Computed values

compound & space group & case & method & remark & result & expt. \\
\hline
TaMoS$_4$ (tantalum molybdenum sulfide) & P$\bar{6}$m2, No. 187 & - & optB88-vdW & - & density of states within about 0.2 eV of the Fermi energy 0.409 states/eV per atom & - \\
iron (Fe) & Fm$\bar{3}$m, No. 225 & - & r2SCAN & doubtful & density of states within about 0.2 eV of the Fermi energy 1.577 states/eV per atom; Fermi velocity averaged over the Fermi surface 3.820 10⁵ m/s & - \\
Ni-Al compound Ni$_5$Al$_3$ & Cmmm, No. 65 & -3% biaxial strain in the (001) plane & PBE & doubtful: the k-mesh, or the interpolation on it, may be too coarse & density of states within about 0.2 eV of the Fermi energy 0.487 states/eV per atom & - \\
VO2 & I41/amd & - & PBE & - & density of states within about 0.2 eV of the Fermi energy 0.671 states/eV per atom; spin polarization around the Fermi energy 98.92 %; maximum spin magnetic moment on a single atom 1.081 Bohr magnetons & - \\
BaCoS$_2$ (barium cobalt sulfide) & P4/nmm, No. 129 & - & revPBE & - & density of states within about 0.2 eV of the Fermi energy 0.678 states/eV per atom; spin polarization around the Fermi energy -9.73 %; maximum spin magnetic moment on a single atom 0.175 Bohr magnetons & ordered moment 3 μB (for Co, roughly, by neutron diffraction, on a powder) \\
Fe-Co-Pt compound Fe$_5$Co$_3$Pt$_2$ & P4/mmm, No. 123 & -3% biaxial strain in the (001) plane, other dimensions held & LDA & - & density of states within about 0.2 eV of the Fermi energy 1.038 states/eV per atom; spin polarization around the Fermi energy -35.54 %; maximum spin magnetic moment on a single atom 2.593 Bohr magnetons & - \\
ZnAuAlO4 & R3m & at 4 GPa & PBEsol & - & density of states within about 0.2 eV of the Fermi energy 0.309 states/eV per atom & - \\
Ba$_2$BiTaO$_6$ (barium bismuth tantalum oxide) & P4/mmm, No. 123 & - & r2SCAN & - & density of states within about 0.2 eV of the Fermi energy 0.083 states/eV per atom & - \\
CoCuSn8 & C222 & on the lattice of CoAuSn8 & vdW-DF-cx & - & density of states within about 0.2 eV of the Fermi energy 0.482 states/eV per atom & - \\
AlV3O6 & R3 & -1.2% uniaxial strain along [0001] & PBE & - & density of states within about 0.2 eV of the Fermi energy 0.716 states/eV per atom; spin polarization around the Fermi energy 99.73 %; maximum spin magnetic moment on a single atom 1.876 Bohr magnetons; strain energy per atom 1.138 meV/atom; uniaxial stress (tension positive) -2.712 GPa & - \\
Ag-Cu-In compound AgCuIn$_4$ & I422, No. 97 & - & PBEsol & - & density of states within about 0.2 eV of the Fermi energy 0.415 states/eV per atom & - \\
Al2WMo & C2/m & -1% biaxial strain in the (001) plane & PBEsol & - & density of states within about 0.2 eV of the Fermi energy 0.522 states/eV per atom; Fermi velocity averaged over the Fermi surface 6.576 10⁵ m/s; strain energy per atom 3.998 meV/atom; mean in-plane stress (negative in compression) -4.191 GPa & - \\